Simulation summary

[r2SCAN+rVV10] HeBa3In2O6 (space group I4/mmm): enthalpy of formation = -2.23 eV per atom
[r2SCAN] RbV3O8(10-2) (space group P21/m): E_surf = 0.30 J/m²
[r2SCAN] Sr3Zn3Ga(20-1) (space group C2/m): adsorption energy of intact CH4 (r²SCAN) = -0.12 eV
[r2SCAN] TiSn2O4 (space group P42/mbc): hydrogenic acceptor binding energy = 6.6 meV, acceptor Bohr radius = 19.9 angstrom, hydrogenic donor ionization energy ED = 14.0 meV, aB* of a hydrogen-like donor = 10.0 angstrom, static dielectric constant for point-charge screening = 56.1
[r2SCAN] NiAs-type PtBi: volume per atom = 23.1 Å^3/atom; vs lab value: volume 22.13 Å³/atom (diffraction)
[r2SCAN+rVV10] Hg2CdTe3 (space group Cc): volume per atom = 34.7 Å^3/atom
[r2SCAN] CoIr4 (space group R-3m): B0 = 337 GPa
[HSE06] ordered Cd0.2Zn0.8O (space group Cmc21): computed VBM–CBM gap = 2.10 eV
[r2SCAN] Ti3Ge (space group P42/n): enthalpy of formation = -0.50 eV per atom
[r2SCAN+U] TlCrF4 (space group C2/c): max. atomic moment = 2.37 μB, saturation magnetization = 0.00 T, energy gain of the FM state over the most stable alternative spin configuration = -5 meV per magnetic atom
[HSE06 (on a learned potential's structures, which DFT didn't relax again where its forces were small, with any size correction from that potential's own relaxations, and in HSE06's lattice)] CdSb2O6 (space group P42/mnm) (remark: here with no correction for the supercell's size): O vacancy migration barrier along the lowest-energy path (HSE06) = 0.96 eV
[r2SCAN] Sc6Cu2O (space group C2/m): enthalpy of formation = -0.83 eV per atom
[r2SCAN+rVV10] InSiS3 (space group R-3): volume per atom = 21.7 Å^3/atom
[r2SCAN] Hf3Tc2Ni (space group P4/mmm): volume per atom = 16.8 Å^3/atom
[r2SCAN] Li2MgIr (space group P-43m): volume per atom = 14.6 Å^3/atom
[r2SCAN] Zr4NbC5 (space group I4/mmm): elastic shear modulus = 185 GPa, Young's modulus (Y) = 444 GPa
[r2SCAN] La4AgTe3 (space group P2/c), (10-1) surface: E_surf = 0.51 J/m²
[HSE06] CuAlCl4 (space group P-42c): computed VBM–CBM gap = 4.49 eV; vs lab value: optical gap 4.3 eV (powder, diffuse reflectance edge)
[PBEsol+DMFT at 600 K] Sr2FeIrO6 (space group P-1), double counting: following, kelvin: 600: share of the density of states projected onto magnetic ions at the poorer gap edge in dynamical mean-field theory (0 if there is no gap or a wide band sets it) = 0.00 %
[r2SCAN+rVV10] Sr2Ni2GeN (space group Immm): volume per atom = 18.9 Å^3/atom
[r2SCAN] CaHf2P3 (space group P63/mmc): elastic shear modulus = 71 GPa, Young's modulus (Y) = 173 GPa
[HSE06] olivine-type CaYGaO4: computed VBM–CBM gap = 5.37 eV
[r2SCAN] Y3Au4Ga7 (space group C2/m): computed VBM–CBM gap = 0.00 eV
[r2SCAN] Gd2BeSi3 (space group Fmmm): B0 = 99 GPa
[r2SCAN] Sc3AsTe3 (space group P21/m): B0 = 48 GPa
[the study of adsorption in HSE06+D4 (starting from r2SCAN's structures)] Zr3Ge2 (space group P4/mbm), (211) surface: energy change on oxygen adsorption using the HSE06 hybrid functional with Grimme's D4 dispersion = -3.29 eV
[r2SCAN+rVV10] Ag8Cd4Ge3NbTe12Se4 (space group Cm): enthalpy of formation = -0.21 eV per atom
[HSE06] Na2O2 (space group P-62m): computed VBM–CBM gap = 3.99 eV
[r2SCAN] Ag5Al (space group P-62m): magnetic moment = 0.00 Bohr magnetons per atom
[HSE06+D3] Bi2Sn3Te6 (space group R-3m): magnetic moment = 0.00 Bohr magnetons per atom
[r2SCAN] Zr6CO (space group R32): volume per atom = 18.6 Å^3/atom
[r2SCAN] Pd7B3 (space group P63mc): elastic shear modulus = 56 GPa, Young's modulus (Y) = 153 GPa